Simulation summary

SrLa$_8$Ir$_5$ (001) surface (No. 12) by r²SCAN => E$_{surf}$ 0.68 J/m²
double perovskite Ca2FeMoO6 by r²SCAN => cell volume per atom 11.4 A^3/atom; vs lab value: volume = 11.52 Å³/atom (diffraction)
TiWRe$_2$ (No. 225) by DFT-LDA => shear elastic modulus 158 GPa, modulus of elasticity 407 GPa
Cu2HgSiS4 (Pmn21) by a search for surface states (r2SCAN+rVV10) (remark: may differ on a face or cut of like energy) => calculated extent of unoccupied surface states into the band gap 0.00 eV, calculated band gap narrowing due to occupied surface states 0.00 eV, calculated portion of the bandgap spanned by surface states 0.00 eV
AgZnInSe$_3$ (No. 8) by r2SCANh => calculated direct gap E$_g$^dir 0.97 eV, ρ 5.57 g cm⁻³, signed distance to the hull of all other phases (positive above) 19 meV/atom
Rh$_7$Te$_{10}$ (No. 2) by r2SCAN+rVV10 => K$_0$ 86 GPa
Yb$_2$MgS$_4$ thiospinel by r2SCAN+rVV10 => ρ 5.02 g cm⁻³, signed distance to the hull of all other phases (positive above) 78 meV/atom, cohesive energy per atom 4.59 eV/atom
Cu$_2$ZnSiTe$_2$Se$_2$ (No. 5) by HSE => calculated direct gap E$_g$^dir 1.49 eV, calculated band gap with SOC 1.32 eV